Computed values

formula & space group & system & theory & result & measured \\
\hline
rhombohedral InB$_{4}$N$_{2}$As$_{3}$ & R3m, no. 160 & - & revTPSS & electronic density of states near the Fermi level (within about 0.2 eV) 0.111 states/eV per atom & - \\
trigonal Ba$_{3}$As$_{2}$S$_{8}$ & P-3m1, no. 164 & -1.5% biaxial strain in the (0001) plane & PET-MAD-S 1.6+D3(BJ) (machine-learned potential) & energy relative to the unstrained structure 3.056 meV per atom; mean in-plane normal stress in the tension-positive convention -1.306 GPa & - \\
monoclinic Cd$_{3}$SnSi$_{2}$O$_{8}$ & C2/m, no. 12 & - & DFT-PBEsol & m$_{e}$* 0.68 m_0 & - \\
CdBe3Se2Te2 & R3m & - & DFT-PBEsol & mean atomic volume 22.1 A^3/atom & - \\
tetragonal Nb$_{7}$Cr & I4/mmm, no. 139 & - & DFT-HSE06 & formation energy from the elements 0.20 eV per atom & - \\
orthorhombic IrSi & Pmmn, no. 59 & on the lattice of NiSi & DFT-HSE06 & electronic density of states near the Fermi level (within about 0.2 eV) 0.495 states/eV per atom & - \\
cubic Hf$_{7}$Te & Fm-3m, no. 225 & - & DFT-PBEsol & lowest ω$_{opt}$(Γ) (< 0 if imaginary) 59.52 cm-1 & - \\
PdSnF6 & R-3m & on the lattice of PdPbF6 & DFT-r2SCAN & calculated band gap 1.25 eV & - \\
Y4Po3Te & Pm-3m & - & optB88-vdW & bulk modulus B$_{0}$ 58 GPa & - \\
tetragonal KCuSe & P4/nmm, no. 129 & - & DFT-PBEsol & mean atomic volume 22.1 A^3/atom & KCuSe (P63/mmc): volume 24.06 Å³/atom (diffraction) \\
triclinic Sr$_{2}$Se$_{3}$ & P-1, no. 2 & - & MGGAC & m$_{e}$* 0.37 m_0 & - \\
monoclinic TaNb$_{3}$Pt$_{4}$Si$_{4}$ & Pm, no. 6 & - & DFT-r2SCAN & mean atomic volume 15.2 A^3/atom & - \\